First-principles data

hybrid DFT (HSE06) gives Sr(NO3)2 (Pa-3) a calculated minimum direct band gap of 5.98 eV.
DFT (r2SCAN) predicts that MnSO4 (Cmcm) has a cell volume per atom of 12 Å^3/atom. As measured, it has a volume of 12.09 Å³/atom (diffraction).
DFT-PBE predicts that BaEu2ZnO5 (Pnma) has a cell volume per atom of 15 Å^3/atom. Measurements on it find a volume of 14.48 Å³/atom (diffraction).
revPBE+D3 gives antifluorite Na2S an E_f of -1.2 eV atom⁻¹. In the lab, it shows a formation enthalpy of -364.8 kJ/mol (298 K).
DFT-PBE predicts that bertrandite Be4Si2O7(OH)2 has a cell volume per atom of 9 Å^3/atom. In experiments on it, the volume is 8.94 Å³/atom (diffraction).
HSEsol predicts that NbSe3 (P2_1/m) has a compression modulus of 35 GPa.
revPBE gives Pb7Bi4Se13 (C2/m) a calculated minimum direct band gap of 0.79 eV. Experiment gives Pb7Bi4Se13 (C2/m) a band gap of 0.29 eV (monoclinic).
DFT-PBEsol gives BaSnS2 (P2_1/c) an E_f of -1.3 eV atom⁻¹.
DFT (LDA) gives perovskite KMgF3 an elastic modulus C33 of 167 GPa, an elastic modulus C44 of 49.4 GPa and an elastic modulus C66 of 49.4 GPa. When it is measured, the C44 is 50 GPa (298 K, ultrasonic pulse superposition).
B3LYP gives Cs2SnP2Se6 (P21/c) (remark: it relaxed far from the starting structure) a cell parameter a of 10.680 Å, a unit cell dimension b of 13.699 Å, a c of 11.861 Å and an angle β between lattice vectors a and c of 94.52 deg.
DFT (r2SCAN) predicts that spinel ZnGa2O4 has an optical permittivity ε_opt of 3.81. As measured, ZnGa2O4 (Fd-3m) has an electronic permittivity of 3.78 (single crystal, infrared ellipsometry).
DFT-PBEsol gives CoPS3 (C2/m) a spin magnetic moment μS on the cobalt atom of 0.00 μB. In the lab, CoPS3 (C2/m) shows an ordered moment of 3.5 μB (monoclinic layered, single crystal, for Co, 10 K, single-crystal neutron diffraction).
PBE0 predicts that RbFeMo2O8 (P-3m1) has a spin magnetic moment μS on the iron atom of 4.09 μB. In the lab, RbFeMo2O8 (P-3) shows an ordered moment of 3.9 μB (for Fe).
PBE0 predicts that delta-Ni2Si has a compression modulus of 207 GPa. When it is measured, the bulk modulus is 147 GPa (orthorhombic Pbnm, x-ray diffraction).
HISS predicts that HT-LiCoO2 (geometry optimized at the r²SCAN+U level) has a calculated minimum direct band gap of 5.46 eV.
HSE06+D3 gives δ3-MoN a cell volume per atom of 10 Å^3/atom. Experimentally, MoN (P63mc) has a volume of 10.01 Å³/atom (diffraction).
optB88-vdW gives half-Heusler HoNiSb an E_f of -0.9 eV atom⁻¹.
rev-vdW-DF2 gives GdIn3 (Pm-3m) a cell volume per atom of 25 Å^3/atom.
DD-r2SCANH with spin-orbit coupling gives Ba4B11O20F (Cmc2_1) (r²SCAN-relaxed geometry) a calculated minimum direct band gap of 8.80 eV.
r2SCAN0 predicts that PbCu2O2 (C2/c) has a calculated minimum direct band gap of 2.80 eV. In the lab, PbCu2O2 (C2/c) shows a band gap of 1.7 eV (powder, optical measurement).
AM05 predicts that B4C (Cm) has a shear modulus of a randomly oriented polycrystal of 197 GPa, a polycrystalline Young's modulus E of 465 GPa and a ν_iso of 0.182. Experiment gives B4C (phase not stated) a Poisson's ratio of 0.17 (ceramic, hot pressed, minor secondary phases, dynamic). Experiment gives B4C (rhombohedral, R-3m) a shear modulus of 185 GPa and a Young's modulus of 445 GPa (298 K).
PBE+D3 predicts that B20 CoSi has a magnetic moment of 0.0 μ_B/atom.
BEEF-vdW gives cubic perovskite BaTiO3 an elastic modulus C33 of 273 GPa, an elastic modulus C44 of 121 GPa and an elastic modulus C66 of 121 GPa. When it is measured, the C44 is 108 GPa (cubic, single crystal, paraelectric phase).
optB86b-vdW gives thio-LISICON Li4GeS4 an E_f of -1.1 eV atom⁻¹.